DFT results

Crystal  Symmetry  Theory  Atomic volume [A^3/atom]  measured
InSb3Se6  P21/m  r²SCAN+rVV10  28  -
SiTeSe  Cc  r²SCAN+rVV10  30  -
Ca2Ir2O7  Fd-3m  r²SCAN  12  -
Li5Ag3Be4F16·4H2O  P1  r²SCAN  11  -
Ti5Fe2Ru8Sn2Si3  R-3m  r²SCAN+rVV10  14  -
Sc2Ti6TaN11  P-1  r²SCAN  11  -
CoNi2Pd  P4/mmm  r²SCAN  12  -
Z-phase CrNbN  -  r²SCAN  11  volume 11.36 Å³/atom (diffraction)
LiMg2InTe4  I-42m  r²SCAN+rVV10  33  -
Sc4V6C9  C2/m  r²SCAN  11  -
Cr3C6Sb2Te2  P-3m1  r²SCAN  19  -
NaSr4GdYAl(BO3)6  P1  r²SCAN  12  -